{"compound": "Rb2V4O9", "space_group": "P42/m", "method": "PBE+U", "lattice constant a [Å]": 5.789, "lattice constant c [Å]": 15.21}
{"compound": "indium aluminum oxide (In3AlO6)", "space_group": "#146", "method": "PBE", "lattice constant a [Å]": 5.392, "lattice constant c [Å]": 14.26, "density [g/cm³]": 6.485, "mean distance to the nearest neighbour [Å]": 2.017, "shortest distance from In to its first shell of neighbours [Å]": 2.131, "longest distance from In to its first shell of neighbours [Å]": 2.309}
{"compound": "SrCaCu2O4", "space_group": "P4/mmm", "system": "+1% biaxial strain in the (001) plane", "method": "PW91", "density of states within about 0.2 eV of the Fermi level [states/eV per atom]": 0.185}
{"compound": "scandium barium niobium oxide (ScBa2NbO6)", "space_group": "#123", "system": "+3% (001) biaxial strain", "method": "PET-MAD-S 1.6 (machine-learned potential)", "volume [Å³/atom]": 14.6}
{"compound": "zirconium niobium nitride (ZrNb2N3)", "space_group": "#164", "system": "external pressure of 4 GPa", "method": "PBEsol", "lattice constant a [Å]": 3.124, "lattice constant c [Å]": 7.630, "density [g/cm³]": 8.215, "mean distance to the nearest neighbour [Å]": 2.199, "shortest distance from Nb to its first shell of neighbours [Å]": 2.190, "longest distance from Nb to its first shell of neighbours [Å]": 2.191}
{"compound": "indium gallium antimonide (InGaSb2)", "space_group": "#156", "method": "PET-MAD-S 1.6 (machine-learned potential)", "volume [Å³/atom]": 32.0}
{"compound": "LaFeNi4 intermetallic", "space_group": "#187", "system": "+2.4% (11-20) biaxial strain", "method": "r2SCAN", "density of states within about 0.2 eV of the Fermi level [states/eV per atom]": 0.741, "spin polarisation near the Fermi level [%]": -54.71, "largest spin moment on one atom [μB]": 2.939, "experimental value": "unstrained LaFeNi4 (alloy, P6/mmm): ordered moment 2.11 μB (for Fe, 20 K, neutron powder diffraction)"}
{"compound": "ZnAl7", "space_group": "P4/mmm", "method": "PET-OMAD-S (machine-learned potential)", "bulk modulus [GPa]": 76}
{"compound": "Li2PbNSb", "space_group": "#123", "method": "WC", "computed band gap [eV]": 0.00}
{"compound": "rock-salt KCl", "space_group": "#225", "method": "PBE", "mean electronic relative permittivity": 2.292, "long-wavelength refractive index (mean over directions)": 1.514, "birefringence (extraordinary less ordinary index)": 0.000, "experimental value": "electronic permittivity 2.13 (NaCl type), refractive index 1.474 (at 2700 nm)"}
{"compound": "HfZrGe2O8", "space_group": "Cm", "system": "on the lattice of HfZrTi2O8", "method": "r2SCAN", "mean distance to the nearest neighbour [Å]": 1.890, "mean distance from the Ge site to its 5 nearest neighbours [Å]": 1.918}
{"compound": "tin chloride (SnCl4)", "space_group": "#215", "method": "LDA", "volume [Å³/atom]": 26.3}
{"compound": "scandium gallium aluminum carbide (Sc6GaAlC2)", "space_group": "#123", "method": "PET-OMat-S (machine-learned potential)", "bulk modulus [GPa]": 98}
{"compound": "B82 Ni2In", "method": "PBEsol", "volume [Å³/atom]": 13.5, "experimental value": "volume 13.56 Å³/atom (diffraction)"}
{"compound": "yttrium scandium oxide (YScO3)", "space_group": "#194", "method": "PBE", "energy of formation [eV/atom]": -3.56}
{"compound": "W8CoNiSi2", "space_group": "P422", "method": "r2SCAN", "density of states within about 0.4 eV of the Fermi level [states/eV per atom]": 0.491}
{"compound": "lutetium scandium manganese oxide (LuScMn2O6)", "space_group": "#164", "method": "LDA", "density of states within about 0.2 eV of the Fermi level [states/eV per atom]": 0.147, "spin polarisation near the Fermi level [%]": -30.73, "largest spin moment on one atom [μB]": 3.107}
{"compound": "Al6NP5", "space_group": "#21", "method": "GFN1-xTB (tight binding)", "bulk modulus [GPa]": 72}
{"compound": "B4NPAs2", "space_group": "#25", "system": "external pressure of 4.5 GPa", "method": "GFN1-xTB (tight binding)", "volume [Å³/atom]": 12.9}
{"compound": "sodium iron titanium oxide (NaFeTiO4)", "space_group": "#62", "method": "PBE+U", "largest spin moment on one atom [μB]": 4.280}
{"compound": "NiPd intermetallic", "space_group": "#187", "method": "PBEsol", "elastic constant C13 [GPa]": 153.8, "elastic constant C33 [GPa]": 321.1, "elastic constant C44 [GPa]": 52.67, "largest spin moment on one atom [μB]": 0.803, "Drude plasma energy (mean over directions) [eV]": 6.041, "Drude plasma energy (in the basal plane) [eV]": 6.026}
{"compound": "tantalum niobium carbide (TaNbC)", "space_group": "#156", "method": "PET-OMat-S (machine-learned potential)", "bulk modulus [GPa]": 220}
{"compound": "BaZrGe2", "space_group": "Pmn21", "system": "-1% uniaxial strain along [010]", "method": "MACE-MPA-0 (machine-learned potential)", "volume [Å³/atom]": 24.7}
{"compound": "SnS2", "system": "sheet, +3% biaxial strain in its plane", "method": "r2SCAN", "electron affinity [eV]": 5.31}
{"compound": "gold bromide (AuBr)", "system": "ultrathin sheet", "method": "PBEsol", "ionization energy [eV]": 5.88}
{"compound": "PdNiSn2", "space_group": "Pmn21", "method": "MACE-MPA-0 (machine-learned potential)", "remark": "without LO-TO splitting", "top optical phonon [cm-1]": 188}
{"compound": "lead oxide (PbO)", "system": "ultrathin sheet", "method": "r2SCAN", "computed band gap [eV]": 2.96}
{"compound": "TaSiC2", "space_group": "#186", "method": "WC", "density of states within about 0.2 eV of the Fermi level [states/eV per atom]": 0.348}
{"compound": "tungsten rhenium oxide (WReO6)", "system": "ultrathin sheet, biaxial in-plane strain ε = -1%", "method": "PBEsol", "remark": "doubtful", "work function [eV]": 6.67}
{"compound": "AlBNSb", "space_group": "P-6m2", "method": "vdW-DF-C09", "remark": "without LO-TO splitting", "top optical phonon [cm-1]": 916}
{"compound": "WAg intermetallic", "space_group": "#65", "method": "TPSS", "volume [Å³/atom]": 16.5}
{"compound": "LiRuZn2 intermetallic", "space_group": "#225", "system": "in the unit cell of ScRuZn2", "method": "WC", "remark": "doubtful", "density of states within about 0.2 eV of the Fermi level [states/eV per atom]": 0.559}